Computed values

compound & symmetry & theory & remark & result & measured \\
\hline
Ti3Zn2B5 & R-3m & PBE & - & bulk modulus B 162 GPa & - \\
monoclinic Ni2La2I & C2/m, no. 12 & r2SCAN & - & formation energy per atom -0.70 eV/atom & - \\
FeCrBr4 & Pc & a test of r2SCAN+U+rVV10's magnetic order (no splitting calculated) & - & HSE06 mean altermagnetic band splitting 0.000 eV & - \\
CsCl-type AuEr & - & r2SCAN & - & mean atomic volume 22.1 Å³ per atom & volume = 22.08 Å³/atom (diffraction) \\
monoclinic Fe3NiO5F & P21/c, no. 14 & r2SCAN+U & - & magnetization M 0.00 μB/atom & - \\
cubic ZrNBr & P213, no. 198 & r2SCAN+rVV10 & - & ρ 6.00 g/cm^3; cohesive energy (E_coh) 5.64 eV/atom & - \\
tetragonal FeMnB & P4/mbm, no. 127 & r2SCAN & - & ρ 7.04 g/cm^3; decomposition energy (negative if stable) 83 meV per atom; cohesive energy (E_coh) 4.92 eV/atom; Fermi-level density of states 0.49 per eV per atom & - \\
rhombohedral FeNa4O2F3 & R-3m, no. 166 & r2SCAN+U & - & formation energy per atom -2.48 eV/atom & - \\
orthorhombic Cu2KCl3 & Cmcm, no. 63 & HSE06 & - & calculated energy gap 3.68 eV & - \\
CoOF & Cm & r2SCAN+U+rVV10 & - & magnetization M 0.00 μB/atom & - \\
Nd3HO4 & Pmma & r2SCAN & 4f moments left out & magnetization M 0.00 μB/atom & - \\
monoclinic KNaAg2C2O6 & Cm, no. 8 & PBEsol & - & ρ 4.02 g/cm^3 & - \\
monoclinic MnCs3S4 & C2/c, no. 15 & r2SCAN+rVV10 & - & mean atomic volume 33.8 Å³ per atom & - \\
orthorhombic CrGaZnO4 & Imma, no. 74 & r2SCAN+U & - & ρ 5.76 g/cm^3; decomposition energy (negative if stable) 4 meV per atom & - \\
monoclinic FeKAs2 & P21/m, no. 11 & r2SCAN & - & largest atom-resolved magnetic moment 2.95 μ_B; μ0M 0.00 T; abs(P(EF)) 0.0 %; energy by which FM order is favored over the best competing order -242 meV per magnetic atom & - \\
rhombohedral Bi2Se3 & R-3c, no. 167 & r2SCAN+rVV10 & - & valence-band-edge weight projected onto bismuth s orbitals 13 % & - \\